Within DFT-r2SCAN, Bi2GeTe4 (space group R-3m, rhombohedral) is found to have a formation enthalpy of -0.2 eV per atom. In experiments on it, the formation enthalpy is -114 kJ/mol, or -0.169 eV/atom.

YFeSi3 (yttrium iron silicide) (space group I4mm, tetragonal) was studied in DFT-r2SCAN, where its formation enthalpy equals -0.5 eV per atom.

Within DFT-r2SCAN, Mo4Zr16C19O (space group R3m, rhombohedral) (spin-unpolarized) is found to have a formation enthalpy of -0.9 eV per atom.

Within DFT-r2SCAN, CaAlSiO4F (space group C2/c) is found to have a formation enthalpy of -3.4 eV per atom. In the lab, CaAlSiO4F (C2/c) shows a formation enthalpy of -2733 kJ/mol (298.15 K, thermodynamic retrieval using the calorimetric entropy).

Within r2SCANh, BiLaCaBaO6 (space group Cmme, orthorhombic) (spin-unpolarized) is found to have a formation enthalpy of -2.6 eV per atom.

La3PtSi3 (space group Imm2) was studied in r2SCAN+rVV10, where its formation enthalpy equals -0.9 eV per atom.

Ag2TiO3 (silver titanate) (space group C2/c, monoclinic) was studied in DFT-r2SCAN, where its formation enthalpy equals -1.7 eV per atom.

Within DFT-r2SCAN, Sr16Nb7VO24N8 (space group Amm2) is found to have a formation enthalpy of -2.7 eV per atom.

Within DFT-r2SCAN, Mg3NF3 (space group Pm-3m, cubic) is found to have a formation enthalpy of -2.8 eV per atom.

Within r2SCAN+rVV10, Ba2SbH (space group R-3m, rhombohedral) is found to have a formation enthalpy of -0.9 eV per atom.

Mg2Pt5Si3 (magnesium platinum silicide) (space group Cmc21, orthorhombic) was studied in r2SCAN+rVV10, where its formation enthalpy equals -0.7 eV per atom.

α-cristobalite gallium phosphate was studied in SCAN, where its formation enthalpy equals -2.3 eV per atom. Experimentally, GaPO4 (trigonal, P3121) has a formation enthalpy of -1413 kJ/mol, or -2.441 eV/atom.